Q: What does HISS give for Ag₂CoS₄Sn in I-42m?
A: The magnetization M is 0.00 μB per atom.

Q: What does DD-r2SCANH give for Ga₃N₄Y in Pmm2?
A: The theoretical VBM–CBM gap is 2.90 eV.

Task: estimate the SevenNet-0+D3(BJ) (machine-learned potential) result for beta-magnesium silicide (+2% biaxial strain in the (111) plane) (remark: without LO-TO splitting).
Answer: maximum zone-center phonon frequency (no LO-TO splitting) 261 1/cm
Experimentally, unstrained Mg2Si (Fm-3m) has a highest zone-centre phonon of 267 cm⁻¹ (at 300 K).

Q: What does HSE06 give for CsO₂PS in Immm?
A: The cell volume per atom is 26.9 Å^3/atom.
Experimentally, CsO2PS (P21/c) has a volume of 23.69 Å³/atom (diffraction).

Task: estimate the r2SCAN result for Li9NS3 in Pm-3m.
Answer: cell volume per atom 12.5 Å^3/atom

Task: estimate the HSE06 result for ordered In₀.₇₅Al₀.₂₅Sb₀.₂₅P₀.₂₅As₀.₅ in Cm.
Answer: cell volume per atom 27.7 Å^3/atom

Q: What does BEEF-vdW give for Ba2SeH2 in I4/mmm?
A: The average electron effective mass is 0.50 m0.

Task: estimate the r2SCAN result for Ga₂Ru in I4/mmm (on the lattice of RuAl2).
Answer: average nearest-neighbor distance ⟨dNN⟩ 2.597 Å and avg. NN distance at the Ga site (14 neighbors) 2.793 Å

Q: What does HISS give for L12 Fe₃Ga?
A: The cell volume per atom is 12.8 Å^3/atom.
Experiment gives Fe3Ga (Pm-3m) a volume of 12.67 Å³/atom (diffraction).

Q: What does LAK give for fluorite-type lanthanum dihydride?
A: The mean density of states in a window of roughly ±0.4 eV centred on EF is 0.297 states/eV per atom.

Task: estimate the PBEsol result for BaCd₅ in P6/mmm (on the lattice of BaAg5).
Answer: intrinsic resistivity at 300 K 15.5 micro-ohm cm

Task: estimate the HSE06 result for ordered Al₀.₂₅Sc₀.₂₅In₀.₅N in Cmmm.
Answer: theoretical VBM–CBM gap 2.22 eV

Q: What does LAK give for OTiY₃ in Pm-3m?
A: The formation energy per atom is -1.17 eV atom⁻¹.

Q: What does PBEsol give for LaNiSb₂ in P4/nmm (+1% biaxial strain in the (110) plane)?
A: The mean density of states in a window of roughly ±0.2 eV centred on EF is 0.671 states/eV per atom, the E(ε) − E(0) is 1.887 meV per atom and the mean in-plane normal stress in the tension-positive convention is 1.249 GPa.

Q: What does HSE06 give for BaCoO₆Si in P312 (remark: not the ground state)?
A: The theoretical VBM–CBM gap is 0.94 eV.

Q: What does r2SCAN+D3(BJ)-ATM give for Mg3Al2O6 in R3m?
A: The orientationally averaged effective hole mass (harmonic average) is 2.939 m0.

Q: What does HSE06 give for GaMg₂Sn in I4/mmm?
A: The formation energy per atom is -0.11 eV atom⁻¹.

Task: estimate the r2SCAN result for ordered Nb₃Te₀.₅Se₀.₅ in Pm-3.
Answer: longitudinal sound speed in the polycrystalline material 5.662 km s⁻¹, polycrystalline transverse sound velocity 3.086 km s⁻¹ and ΘD (elastic) 393.6 K

Q: What does r2SCAN+D3(BJ) give for Na₂O₄Pd₃ in Immm (+2% uniaxial strain along [001], other dimensions held)?
A: The E(ε) − E(0) is 1.920 meV per atom and the stress along the uniaxial loading direction (positive for tension) is 2.491 GPa.

Task: estimate the vdW-DF3-opt1 result for HfZrSn2S8 in Cm (remark: doubtful).
Answer: average electron effective mass 0.55 m0

Task: estimate the r2SCAN result for C₂GePb₅ in P3m1 (remark: without LO-TO splitting).
Answer: maximum zone-center phonon frequency (no LO-TO splitting) 702 1/cm

Task: estimate the r2SCAN result for AlAuS₂ in I4/mcm.
Answer: cell volume per atom 19.5 Å^3/atom

Task: estimate the PET-OMAD-S (machine-learned potential) result for chalcopyrite CdSb₂Sn.
Answer: formation energy per atom 0.00 eV atom⁻¹

Task: estimate the r2SCAN result for ScAl2N3 in Imm2.
Answer: formation energy per atom -1.62 eV atom⁻¹

Task: estimate the SCAN result for Hf2OSe in P63/mmc (remark: doubtful: it includes the strain energy of another functional's geometry).
Answer: formation energy per atom -1.61 eV atom⁻¹

Task: estimate the RPA@r2SCAN result for δ-YH2 in Fm-3m.
Answer: formation energy per atom -0.76 eV atom⁻¹
Measurements on it find a formation enthalpy of -54 kcal/mol (298.15 K).

Q: What does EAM (force field) give for AlZr₅ in Cmmm?
A: The cell volume per atom is 22.7 Å^3/atom.

Task: estimate the r2SCAN result for CrB-type scandium monosilicide (-3% uniaxial strain along [010]).
Answer: a-axis length 4.023 Å, cell length b 9.597 Å, c-axis length 3.668 Å, mass density 3.425 g/cc, average nearest-neighbor distance ⟨dNN⟩ 2.553 Å and minimum first-shell distance around Sc 2.695 Å
When ScSi (Cmcm) is measured, a = 3.988, b = 9.882, c = 3.659 Å (powder, experimental cell quoted from ICSD 42946, on the paper's own axes). When unstrained ScSi (CrB type, Cmcm) is measured, the density is 3.36 g/cm³.

Q: What does evGW0@r2SCAN give for Li₃PSe₄ (lithium tetraselenophosphate) in Pmn2₁ (at 1.5 GPa)?
A: The theoretical minimum direct band gap is 3.759 eV.

Task: estimate the SevenNet-l3i5 (machine-learned potential) result for Pb₂ScNbO₆ (lead scandium niobate) in R-3.
Answer: lowest Γ-point phonon frequency excluding acoustic modes (imaginary reported as negative) -81.08 1/cm

Q: What does PBEsol give for beta-cristobalite SiO2 in I-42d (+3.6% shear strain between [110] and [001])?
A: The E(ε) − E(0) is 1.402 meV per atom and the shear stress component is 0.818 GPa.

Task: estimate the PET-OMat-S (machine-learned potential) result for Bi₂Sc₃ in R-3m.
Answer: lowest Γ-point phonon frequency excluding acoustic modes (imaginary reported as negative) 37.49 1/cm